When Y2MgHfSb2 [P-4m2] is calculated with r²SCAN, the ρ(300 K) is 51.6 μΩ cm.
We ran r²SCAN+D4 on Hf₂PtS₂Se₄ [P3̄m1, #164] and found that its theoretical density is 7.29 g cm⁻³ and its formation energy with respect to competing phases is 3 meV atom⁻¹.
As measured, BaTiO3 (P4mm) has a refractive index of 2.49 (at 514 nm). As measured, BaTiO3 (tetragonal, P4mm) has a size of the birefringence of 0.055 (single crystal, 298 K, negative, n_c - n_a = -0.055). When rhombohedral BTO [R3m, #160] is calculated with HSE06, of the electrons alone, at long wavelengths, the Δn is 0.111 and the index of refraction is 2.186.
When NaZnAs [P4/nmm] (temperature: 300) is calculated with r²SCAN, the largest principal value of the r2SCAN BTE lattice thermal conductivity tensor at 300 K is 3.11 W/(m·K), the Tr(κL)/3 of the isotopically pure material at 300 K (BTE, r2SCAN functional) is 2.65 W/(m·K), the mean phonon Γ/ω (r2SCAN, 300 K) is 2.7 %, the four-phonon contribution to the total scattering rate of heat-carrying phonons at 300 K (BTE, r2SCAN) is 11 % and the MFP below which phonons contribute 50% of κ_lat at 300 K (r²SCAN, BTE) is 7.8 nm.
We ran r²SCAN on K2Hf(AsO4)2 [P-3] and found that its formation energy from the elements is -2.20 eV/atom.
We ran anisotropic Eliashberg theory in PBEsol on AsCuGeZr [P4/nmm, #129] and found that its anisotropic Eliashberg Tc is 0.0 K.
Experimentally, TiO2 (Pbca) has a band gap of 3.2 eV (brookite). When brookite titanium dioxide is calculated with HSE, the computed lowest direct bandgap is 3.87 eV.
When CdI₄K₂ [P2₁, #4] is calculated with r²SCAN, the computed lowest direct bandgap is 3.47 eV.
When NaPPb [R3m, #160] is calculated with r²SCAN, the low-frequency dielectric constant is 14.6.
We ran r²SCAN on Y2VO4(PO4) [I-4m2] and found that its formation energy from the elements is -3.29 eV/atom.
When B₄Hf₃Hg [P6̄m2, #187] is calculated with phonons alone in r²SCAN, at 300 K, the electronic mean free path ℓ at T = 300 K calculated with r²SCAN is 19.6 nm.
We ran r²SCAN on TiAuAl [P63/mmc] and found that its formation energy from the elements is -0.55 eV/atom.
When ClF₆HSi [P1, #1] is calculated with r²SCAN+D4, the net magnetic moment μ is 0.00 μB/atom.
We ran HSE on Ga₄S₃Se [R3m, #160] and found that its computed band gap is 2.29 eV.
When Cu₂Ge₂Yb [I4/mmm, #139] is calculated with phonons alone in r²SCAN, at 300 K, the electronic mean free path ℓ at T = 300 K calculated with r²SCAN is 12.7 nm.
When HfNbN2 [P63/mmc] is calculated with GGA-PBEsol, the electron-phonon resistivity at 300 K along the direction of highest conductivity is 30.39 μΩ cm, the electrical resistivity anisotropy ratio (max/min) is 1.98, the Ziman resistivity ρe-ph at T = 77 K is 5.41 μΩ cm, the relative temperature coefficient of the electron-phonon resistivity, d(ln ρ)/dT, at 300 K is 0.42 % per K, the electron mean free time in the Drude model at 300 K is 3.7 fs and the unscreened plasma energy ħω_p calculated with the PBEsol functional is 5.39 eV.
When AlCa₃N₃ [P2₁/c, #14] is calculated with r²SCAN, the r2SCAN high-frequency relative permittivity is 5.28.
When SrY2Te4 [P2/m] is calculated with HSE, the computed band gap is 1.34 eV.
When AsS₂TeY₂ [P4̄m2, #115] is calculated with r²SCAN+rVV10, the theoretical density is 5.53 g cm⁻³, the cohesive energy of the solid is 5.16 eV/atom and the density of states at the Fermi level is 0.13 per eV per atom.
Experiment gives AlO4W (C2/m) a density of 7.69 g/cm³ (single crystal). When AlO₄W [C2/m, #12] is calculated with r²SCAN+D4, the theoretical density is 7.73 g cm⁻³ and the formation energy with respect to competing phases is -19 meV atom⁻¹.
When BrNO₂Rb₂ [Amm2, #38] is calculated with r²SCAN+rVV10, the theoretical density is 3.58 g cm⁻³, the formation energy with respect to competing phases is 12 meV atom⁻¹ and the cohesive energy of the solid is 3.61 eV/atom.
We ran HSE on F₈Hf₇O₁₀ [P2₁/m, #11] and found that its ε∞ is 3.19, its lowest Γ-point optical vibrational wavenumber is 23 1/cm and its highest phonon frequency at Γ with the non-analytical term correction is 887 1/cm.
When Li₂PbS₂ [P3̄m1, #164] is calculated with r²SCAN+rVV10, with polar phonons by Feynman's polaron, the effective mass of the large electron polaron is 0.712 m₀ and the m_pol* (large hole polaron) is 0.787 m₀.
When HO₂ScSr [P4/mbm, #127] is calculated with r²SCAN, the net magnetic moment μ is 0.00 μB/atom.
When AlGa₃O₆ [R3, #146] is calculated with HSE, the cell volume per atom is 9.3 Å³/atom.
We ran r²SCAN on BiLuMoO₆ [Pca2₁, #29] and found that its computed band gap is 2.43 eV.
We ran r²SCAN on HgNa₂O₂ [I4/mmm, #139] and found that its formation energy from the elements is -1.18 eV/atom.
We ran r²SCAN on CaMgCd4 [F-43m] and found that its net magnetic moment μ is 0.00 μB/atom.
When BeC₇N₂ [I4̄m2, #119] is calculated with r²SCAN, the cell volume per atom is 5.8 Å³/atom.
When galenobismutite (Bi₂PbS₄) is calculated with r²SCAN, averaged at 300 K, the mean hole effective mass mh* is 0.52 m₀.
When FeS₂Tl [C2/m, #12] is calculated with HSE, the computed lowest direct bandgap is 2.39 eV.
Measurements on CaF2 (Fm-3m) find a band gap of 12.0 eV. When CaF2 [Fm-3m] is calculated with HSE, the computed band gap is 9.45 eV.